DFT results

orthorhombic Sc2TeS2 (Immm) by phonons at Γ and the response to a field (r2SCAN+rVV10) -> static permittivity, as AMSET was given it 19.1, polar phonon's effective energy 39 meV
hexagonal Hf2CSb (P63/mmc) by r2SCAN -> net moment 0.00 μB/atom
monoclinic MgTi2O5 (C2/c), temperature: 300 by Boltzmann equation in r2SCAN -> mean lattice thermal conductivity in r2SCAN at 300 K 7.18 W/(m K), lattice thermal conductivity in its worst direction at 300 K by the Boltzmann equation in r2SCAN 6.77 W/(m K), ratio of the best direction's lattice thermal conductivity to the worst's at 300 K by the Boltzmann equation in r2SCAN 1.18, mean width of the phonons, as a share of their frequency, at 300 K by the Boltzmann equation in r2SCAN 2.46 %, share of the lattice thermal conductivity that is tunnelling between modes at 300 K by the Boltzmann equation in r2SCAN 10.85 %
ilmenite AgSbO3 by HSE06 -> calculated band gap 1.82 eV; vs measured: band gap = 2.5 eV (ilmenite, ceramic, 300 K, spectroscopic ellipsometry)
monoclinic LuGeO3Cl(001) surface (C2/m) by r2SCAN -> surface energy 0.36 J/m2
monoclinic PbY2Te4 (P2/m) by Boltzmann equation in r2SCAN -> share of the lattice thermal conductivity that is tunnelling between modes at 300 K by the Boltzmann equation in r2SCAN 8.25 %, ratio of the best direction's lattice thermal conductivity to the worst's at 300 K by the Boltzmann equation in r2SCAN 1.81, lattice thermal conductivity in its worst direction at 300 K by the Boltzmann equation in r2SCAN 0.81 W/(m K), mean width of the phonons, as a share of their frequency, at 300 K by the Boltzmann equation in r2SCAN 3.17 %, mean lattice thermal conductivity in r2SCAN at 300 K 1.2 W/(m K)
tetragonal Ni2B(101) surface (I4/mcm), spin polarisation off by r2SCAN -> surface energy 2.51 J/m2
tetragonal Cs2ZnSnTe4 (I-42m) by HSE06 -> net moment 0.00 μB/atom
hexagonal La6ZnSi2 (P-62m) by revTPSS -> volume 28.2 Å³/atom
orthorhombic CoB (Pnma), wavelength: 633, thickness: 10 by r2SCAN -> share of sunlight that a flat surface absorbs 41 %, transmittance of daylight through a film 10 nm thick 20 %, width of the hyperbolic range of photon energy 0.00 eV, contrast of the reflectance between polarisations at 633 nm 18 points
orthorhombic Sc2SiS(010) surface (Cmcm) by r2SCAN -> surface energy 0.55 J/m2
LaC (I4/mmm) by r2SCAN+rVV10 -> energy of formation 0.23 eV/atom